Calculations on trigonal Hg<sub>2</sub>SeTe(11-20) surface (P3m1, #156) (4.4 Å film) with LDA yield a mean nearest-neighbour distance of 2.588 Å, a vertical distance between the film's topmost and bottommost nuclei of 2.949 Å and a shortest interatomic contact of 2.540 Å. Calculations on a (100) slab of Bi3AlGa2 (I-4m2, tetragonal) (t_film = 6.7 Å) with PBE yield a density of states within about 0.2 eV of the Fermi energy of 0.184 states/eV per atom. With PBE+D3(BJ), we obtain for trigonal ZrMoTeO<sub>8</sub> (P3m1, #156) an average high-frequency dielectric constant of 3.805, a direction-averaged n(0) of 1.951 and a n<sub>e</sub> − n<sub>o</sub> of -0.138. With LDA, we obtain for Ti2C (R-3m) a density of states within about 0.2 eV of the Fermi energy of 0.608 states/eV per atom and an average electron speed at the Fermi level of 2.934 10⁵ m/s. With optB88-vdW, we obtain for a Bi atom occupying a Te lattice site (Bi<sub>Te</sub>) in trigonal PtTe<sub>2</sub> (platinum ditelluride) (P-3m1, #164) (1 in 18) a density of states within about 0.4 eV of the Fermi energy of 0.366 states/eV per atom. With rVV10, we obtain for a two-dimensional crystal of monoclinic ZrSSe (Cm, #8) (1 layer) a cleaving energy of 0.37 J/m^2. Calculations on neutral Ga on the As site (Ga<sub>As</sub>) (next to 1 Al and 3 Ga) in trigonal Ga<sub>2</sub>AlAs<sub>3</sub> (P3m1, #156) (54-atom cell) with r2SCAN (remark: doubtful) yield a cell spin magnetic moment of 0.500 Bohr magnetons and a maximum local spin moment of 0.075 Bohr magnetons. With PBEsol, we obtain for marcasite-type copper diselenide(010) surface (6.1 Å film) a density of states within about 0.2 eV of the Fermi energy of 0.506 states/eV per atom. Calculations on monoclinic GaAl<sub>3</sub>N<sub>4</sub>(010) surface (Cm, #8) (4.7 Å film) with HSE06@PBE yield a calculated band gap of 3.05 eV. In experiments on Al0.75Ga0.25N (alloy, wurtzite, P63mc), the band gap is 5.25 eV (film, 300 K, deep-UV photoluminescence). With PBEsol, we obtain for InGaAl2O6 (R3, No. 146) an a of 5.113 Å and a cell length c of 13.68 Å. With PBEsol, we obtain for zinc-blende SiGe(110) surface (7.8 Å film, hydrogen-capped) a calculated lowest direct bandgap of 1.144 eV. With PBEsol, we obtain for rock-salt titanium(IV) carbide(001) surface (Fm-3m, #225) (4.3 Å film) a surface energy of 2.04 J/m^2. As measured, TiC (Fm-3m) has a mean surface energy of 1.19 J/m² (polycrystal). With PBE, we obtain for a neutral Cu vacancy in Ba2CuO2Se (P4/mmm) (24-atom cell) (remark: doubtful) a density of states within about 0.4 eV of the Fermi energy of 0.346 states/eV per atom. With SevenNet-l3i5 (machine-learned potential), we obtain for orthorhombic Pt<sub>2</sub>GeSi (Pmn2<sub>1</sub>, #31) (remark: without LO-TO splitting) a top zone-centre optical mode of 363 cm^-1. Calculations on a two-dimensional crystal of 1T-hafnium(IV) sulfide (P-3m1, #164) (1 layer) with LDA yield a cleaving energy of 0.20 J/m^2. Calculations on a neutral Mo monovacancy (V<sub>Mo</sub>) in 2H-molybdenum(IV) sulfide (24-atom cell, Mo-rich) with PBE+D3(BJ) yield a defect formation energy of 6.94 eV. Calculations on hexagonal In<sub>2</sub>AlGaSn<sub>8</sub>P<sub>4</sub> (P-6m2, #187) with PET-MAD-S 1.6 (machine-learned potential) yield a second-order elastic constant C<sub>44</sub> of 10.88 GPa and a highest Γ-point phonon frequency of the simulation cell of 220.1 cm^-1. With PBEsol, we obtain for the (110) surface of TaO2 (I41/amd) (4.3 Å film) a surface energy of 2.33 J/m^2. With EAM (force field), we obtain for trigonal CoPdNi(11-20) surface (P3m1, #156) (6.5 Å film) a surface energy of 1.87 J/m^2. With PBEsol, we obtain for rhombohedral CdZnSeTe(11-20) surface (R3m, #160) (8.6 Å film) a mean nearest-neighbour distance of 2.500 Å, a vertical distance between the film's topmost and bottommost nuclei of 6.880 Å and a shortest interatomic contact of 2.378 Å. Calculations on neutral Si on the Sn site (Si<sub>Sn</sub>) (next to 1 Si and 3 Sn) in triclinic Sn<sub>3</sub>Si<sub>5</sub> (P1, #1) (32-atom cell, Si-rich) with PET-OMat-S (machine-learned potential) yield a defect formation energy of 0.15 eV. With HSE06, we obtain for trigonal InGaSb<sub>2</sub>(11-20) surface (P3m1, #156) (8.9 Å film) a conduction band minimum below the vacuum level of 3.63 eV. With LDA, we obtain for a (101) film of CoSn2 (about 8 Å thick, with Sc for the outermost Sn) a density of states within about 0.2 eV of the Fermi energy of 0.772 states/eV per atom. Calculations on trigonal Cs<sub>2</sub>PtC<sub>2</sub>(11-20) surface (P-3m1, #164) (8.4 Å film) with PBEsol yield a calculated band gap of 0.72 eV.